Benchmark for C5H3BrO2 (Pna21)

Volume
- calculated, r2SCAN+rVV10: 11.95 Å³/atom
- expt.: 12.50 Å³/atom (173 K, diffraction)